First-principles data

## CdI2-type PtSe2
rev-vdW-DF2 results
remark: without LO-TO splitting
highest Γ-point phonon frequency: 217 cm-1

## LiNiSi2 (Cmcm)
MACE-MPA-0 (machine-learned potential) results
remark: doubtful: it relaxed to a cell whose proportions differ from the given one's by over 8%; without LO-TO splitting
highest Γ-point phonon frequency: 402 cm-1

## AlBN2 (P-4m2, tetragonal)
DFT-PBEsol results
remark: without LO-TO splitting
highest Γ-point phonon frequency: 940 cm-1

## RhCu3 (Cmmm), +1.5% biaxial strain in the (001) plane
DFT-PBE results
remark: without LO-TO splitting
highest Γ-point phonon frequency: 239 cm-1

## O2Si (Pna21, orthorhombic), uniaxially strained by -0.8% along [001]
DFT-PBEsol results
remark: without LO-TO splitting
highest Γ-point phonon frequency: 1173 cm-1
lab value: unstrained O2Si (P42/mnm): highest zone-centre phonon = 966.2 cm⁻¹ (Raman)

## AuCu3-type Sn3Th
optB86b-vdW results
remark: without LO-TO splitting
highest Γ-point phonon frequency: 137 cm-1

## BInN3Sc (P-3m1, trigonal)
PET-OMAD-S (machine-learned potential) results
remark: without LO-TO splitting
highest Γ-point phonon frequency: 722 cm-1

## Sc2TaNbO8 (scandium tantalum niobium oxide) (P2, monoclinic)
MACE-MPA-0+D3(BJ) (machine-learned potential) results
remark: without LO-TO splitting
highest Γ-point phonon frequency: 806 cm-1

## Ge2Si (Imm2, orthorhombic), external pressure of 8 GPa
GFN1-xTB (tight binding) results
remark: without LO-TO splitting
highest Γ-point phonon frequency: 382 cm-1

## VRu2IrO8 (Cmm2)
PET-OMat-S (machine-learned potential) results
remark: without LO-TO splitting
highest Γ-point phonon frequency: 665 cm-1

## AsO6PbSb (P312, trigonal), +2% (0001) biaxial strain
DFT-PBE results
remark: without LO-TO splitting
highest Γ-point phonon frequency: 640 cm-1

## InGaN2 (indium gallium nitride) (P3m1, trigonal), external pressure of 4 GPa
PET-MAD-S 1.6 (machine-learned potential) results
remark: without LO-TO splitting
highest Γ-point phonon frequency: 681 cm-1

## O4SiTi (Cmmm, orthorhombic)
DFT-PBEsol results
remark: without LO-TO splitting
highest Γ-point phonon frequency: 849 cm-1

## Au2CuSn3 intermetallic (P63/mcm, hexagonal)
DFT-PBE results
remark: without LO-TO splitting
highest Γ-point phonon frequency: 187 cm-1

## WNb2SnS8 (tungsten niobium tin sulfide) (C2/m, monoclinic)
GFN1-xTB (tight binding) results
remark: without LO-TO splitting
highest Γ-point phonon frequency: 376 cm-1

## AsGaInP (Pmm2, orthorhombic), uniaxially strained by +2.4% along [010]
DFT-PBE results
remark: without LO-TO splitting
highest Γ-point phonon frequency: 301 cm-1